PBEsol gives GdSi (Pnma) a total magnetic moment per atom of 3.63 μB per atom. In the lab, it shows a saturation moment per atom of 3.65 μB (single crystal, in a saturating field, 4.2 K, pulsed-field magnetization up to 40 T).

PBEsol predicts that Mg2Ni3As (P63/mmc) has a second-order elastic constant C33 of 280.2 GPa, a second-order elastic constant C44 of 62.29 GPa, a Poisson's ratio (Hill) of 0.265, a longitudinal acoustic velocity (polycrystalline average) of 6.084 km s⁻¹, a polycrystalline transverse sound velocity of 3.440 km s⁻¹ and a Debye temperature from elastic wave velocities of 481.1 K.

vdW-DF2 gives a ruthenium-on-iron substitution (RuFe) in Fe2CoNi4 (No. 139) (10% Ru) a density of states within about 0.4 eV of the Fermi energy of 1.438 states/eV per atom, an electron spin polarization in an energy window around EF of -18.85 %, a net spin magnetisation per cell of 35.42 μB and a largest atomic spin magnetic moment of 2.192 μB.

PBEsol predicts that a slab cut parallel to the (110) plane of Ta3W (about 9 Å thick) has a density of states within about 0.2 eV of the Fermi energy of 0.996 states/eV per atom.

LDA gives a sulfur-on-oxygen substitution (S_O) (site 2 of 4) in monazite-type lanthanum vanadate (1 in 16) (remark: doubtful: it includes the strain energy of another functional's geometry) a substitution energy E_sub of 3.57 eV.

HSE12 gives a slab cut parallel to the (100) plane of Hf2In5 (about 10 Å thick, with Tl for the outermost In) a WF of 3.82 eV.

vdW-DF3-opt2 predicts that SrO4Cl2 (Ccce) has an electron band mass of 0.74 m_e.

MS1 gives Hf2TaNbCr2N6 (No. 5) (remark: doubtful: it includes the strain energy of another functional's geometry) a formation energy per atom of -1.06 eV atom⁻¹.

r2SCAN predicts that NaAg2Cl3 (No. 139) has a theoretical min. direct gap of 3.252 eV.

PBEsol predicts that V2CoPd (No. 123) has a Debye temperature from elastic wave velocities of 471.1 K.

MACE-MPA-0 (machine-learned potential) gives the (001) face of CuWO4 (copper tungstate) (No. 14) (7.9 Å film) (remark: not the ground state) a surface energy of 0.60 J m-2.

r2SCAN+SOC predicts that a neutral phosphorus-on-palladium antisite (PPd) in Ba8Pd3P (No. 166) (24-atom cell, from the pure elements) (remark: doubtful: it includes the strain energy of another functional's geometry) has a defect formation enthalpy ΔHf of -1.72 eV.

HSE06 predicts that a (010)-oriented Mn2ZrWO8 surface (No. 65) (7.0 Å film) (remark: not the ground state) has a total magnetic moment per atom of 0.67 μB per atom.

HSE06 predicts that the (010) face of CdAs2 (cadmium diarsenide) (No. 14) (8.0 Å film) has a theoretical band gap of 0.81 eV. In the lab, bulk CdAs2 (I4122) shows a band gap of 0.99 eV (300 K, optical absorption).

vdW-DF-cx predicts that Ti2Au (No. 139) (remark: without LO-TO splitting) has a highest Γ-point phonon frequency of 308 1/cm.

OFR2 gives a neutral tungsten vacancy (VW) in WMn2Si (No. 123) (32-atom cell, from the pure elements) (remark: doubtful: it includes the strain energy of another functional's geometry) a defect formation enthalpy ΔHf of 2.68 eV.

r2SCAN predicts that the (10-10) surface of Ti3MoRh2 (P-3m1) (3.8 Å film) has a mean nearest-neighbor separation of 2.407 Å, an extent of the slab's atomic coordinates along the surface normal of 2.305 Å and a min. internuclear distance of 2.306 Å.

MACE-MPA-0 (machine-learned potential) gives a zinc-on-gallium substitution (ZnGa) in Ta5GaSi2 (No. 69) (1 in 4) a substitution energy E_sub of 0.78 eV.

r2SCAN predicts that a neutral indium-on-gold antisite (InAu) (next to 1 Au, 1 In and 6 Sn) in Au2InSn3 (No. 187) (36-atom cell) has a mean outward displacement of first-shell atoms from the defect site of 0.128 Å and a greatest distance moved by any host atom of 0.182 Å.

HSE06 gives a neutral sodium vacancy (VNa) (site 1 of 3) in Na2MnSiSe4 (No. 81) (32-atom cell) a theoretical largest eigenvalue gap in the neighborhood of the Fermi level of 2.640 eV, a theoretical occupied-unoccupied gap of 0.000 eV, a net spin magnetisation per cell of 1 μB and a largest atomic spin magnetic moment of 4.487 μB.

SOGGA gives TaNbWVS8 (No. 25) (remark: doubtful) a total magnetic moment per atom of 0.12 μB per atom.

HSE06 gives Si substituting for Ga (next to 4 N) in Ga3AlN3As (Cm) (8.33% Si) a density of states within about 0.4 eV of the Fermi energy of 0.069 states/eV per atom.

PET-OMat-S (machine-learned potential) predicts that Cs2PtBi2 (No. 63) has a formation energy per atom of -0.34 eV atom⁻¹.

LDA gives a gold-on-platinum substitution (AuPt) in Mg2LaPt2 (No. 139) (1 in 10) a density of states within about 0.4 eV of the Fermi energy of 0.490 states/eV per atom.